tetragonal Mo4 Ta2 Ti5 W1 [I4/mmm]
functional: LDA
remark: doubtful: it includes the strain energy of another functional's geometry
formation energy: -0.05 eV/atom

cubic Br6 K2 V1 [Fm-3m], neutral vanadium vacancy (Vac(V)), 36 atoms per supercell
functional: PBEsol
density of states within about 0.4 eV of the Fermi level: 0.734 states/eV per atom
spin polarisation near the Fermi level: -49.90 %
net spin moment of the cell: 0.975 μB
largest spin moment on one atom: 0.576 μB

tetragonal Mg1 Nb1 Pd6 [P4/mmm], scandium at the niobium position (ScNb), 1 out of 4
functional: PBEsol
substitution energy: -1.11 eV

fergusonite YNbO4 [C2/c]
functional: r2SCANh
calculated widest gap near the Fermi level: 4.954 eV
calculated gap between filled and empty levels: 4.954 eV
experimental value: band gap 4.55 eV (monoclinic fergusonite, powder, UV-vis diffuse reflectance)

Na3Mg2BiO6 [C2/m]
functional: DSH+SOC
calculated gap between filled and empty levels: 5.173 eV

tetragonal O1 Te1 Zr1 [P4/nmm], iodine at the tellurium position (ITe), 1 out of 8
functional: HSE06+D3(BJ)
remark: doubtful
calculated widest gap near the Fermi level: 1.315 eV
net spin moment of the cell: 0.000 μB
largest spin moment on one atom: 0.000 μB

monoclinic Cd1 Mg4 Te8 Zn3 [C2]
functional: SCAN+rVV10
hole mass (harmonic mean over directions): 0.327 m_e

GdSeO3Cl [Pnma], (010) surface, 10.5 Å film
functional: HISS
remark: doubtful: it includes the strain energy of another functional's geometry
surface energy: 0.42 J/m2

(1 0 0) orthorhombic Cu2 Ga1 Ni3 surface [Cmmm], 5.5 Å thin film
functional: PBEsol
work function: 4.96 eV

monoclinic Sb2 Se4 Te1 [C2/m]
functional: SevenNet-l3i5+D3(BJ) (machine-learned potential)
formation energy: -0.11 eV/atom

tetragonal Cl2 I2 K2 Mg1 [I4/mmm], neutral interstitial hydrogen (H(i)), 35 atoms per supercell
functional: r²SCAN
largest shift of a host atom: 0.076 Å

hexagonal In1 N2 S1 Ti4 [P-6m2], neutral sulfur vacancy (VS), relative to the pure elements, supercell of 32 atoms
functional: MS-PBEl
remark: doubtful: it includes the strain energy of another functional's geometry
formation energy: 3.08 eV